Ba2ZnMoO6 (Fm-3m); DFT (LDA); density: 6.912 g/cm³; mean distance to the nearest neighbour: 2.112 Å; lattice constant a: 7.996 Å; mean distance from Ba to its 12 nearest neighbours: 2.828 Å [expt.: a = 8.103 Å]
chalcopyrite AgAlSe2 (I-42d); DFT-PBEsol; volume: 24.1 Å³ per atom [expt.: volume 23.83 Å³/atom (diffraction)]
NbMoSe2S2 (P-6m2), 2 + 2 superlattice; optB88-vdW (remark: doubtful); density of states within about 0.4 eV of the Fermi level: 0.415 states/eV per atom
Mo2PtAg (Pmm2); DFT-PBE; density of states within about 0.4 eV of the Fermi level: 0.682 states/eV per atom